| Crystal | Space group | System | Method | Remark | Calculated energy gap [eV] | experiment |
|---|---|---|---|---|---|---|
| tetragonal Mo$_{2}$B | - | - | PBEsol+DMFT | - | 0.00 | band gap = 0 eV (a metal, no gap) |
| ordered Cd$_{0.75}$Zn$_{0.25}$S | C2/m | - | HSE06 | - | 1.07 | - |
| MnIrZn$_{4}$ | C2/m | - | r2SCAN | - | 0.00 | - |
| D8m W$_{5}$Si$_{3}$ | - | (110) biaxial strain, ε = +0.8% | r2SCAN | - | 0.00 | unstrained W5Si3 (I4/mcm): band gap = 0 eV (a metal, no gap) |
| LiGaO$_{2}$ | P6$_{3}$/mmc | - | r2SCAN | - | 3.34 | LiGaO2 (Pna21): optical gap = 5.6 eV (at an unstated temperature, on a sample made by ion exchange) |
| 4H-SnS$_{2}$ | - | uniaxial strain ∥ [11$\bar{2}$0]: +2% | LDA | - | 1.04 | unstrained SnS2 (4-layer polytype, P63mc): band gap = 2.22 eV (optical absorption) |
| Y$_{4}$CoIrPd | P2/m | - | HSEsol+SOC | - | 0.00 | - |
| ordered Hf$_{0.5}$Ti$_{0.5}$SiC$_{2}$ | P3m1 | - | PBEsol+DMFT | - | 1.01 | - |
| Sr$_{2}$PtCd$_{3}$Ga$_{4}$ | P$\bar{4}$m2 | - | r²SCAN+SOC | - | 0.00 | - |
| Cs2NiRhS4 | P2/c | -1% uniaxial strain along [010] | HSE12 | doubtful | 0.29 | - |
| V2Au | C2/m | -0.5% biaxial strain in the (100) plane | HSE06 | - | 0.00 | - |
| Fe$_{2}$PtB$_{2}$ | P4/mbm | constrained to the Fe$_{2}$NiB$_{2}$ lattice | PBEsol+DMFT | - | 0.00 | - |
| Ga$_{3}$Al$_{5}$N$_{7}$P | P3m1 | [1$\bar{1}$00], [0001] shear strain component = +1.5% | r2SCAN | - | 0.00 | - |
| YCoNi3Sn6 | Cm | -3% biaxial strain in the (001) plane, other dimensions held | BLYP | - | 0.00 | - |
| Al$_{7}$PAs$_{2}$Sb$_{4}$ | R3m | at 6 gigapascals | evGW0@PBEsol | - | 1.01 | - |
| Tl2VI5Br | I4mm | on the lattice of Cs2VI5Br | HSE06 | - | 1.06 | - |
| Ca$_{5}$Au$_{4}$Ga | P4/mmm | - | PBEsol | - | 0.00 | - |
| Hf$_{2}$VS$_{6}$ | R$\bar{3}$ | - | rev-vdW-DF2 | - | 0.00 | - |
| AgSn$_{2}$Sb | R$\bar{3}$m | (0001) biaxial strain, ε = -1% | vdW-DF3-opt2 | - | 0.00 | - |
| TiHfCr | Imma | - | HSEsol | - | 0.00 | - |
| HfMnAu$_{6}$ | C2/m | uniaxial strain ∥ [010]: +3.6% | HSE06 | - | 0.00 | - |
| Ba5SrLa2In8 | I4/mmm | - | r2SCAN | - | 0.00 | - |
| Pb4GeSi7 | P3m1 | - | LDA | - | 0.00 | - |
| SrSn$_{3}$Ti$_{4}$O$_{12}$ | Amm2 | at 8 gigapascals | r2SCAN | - | 1.15 | - |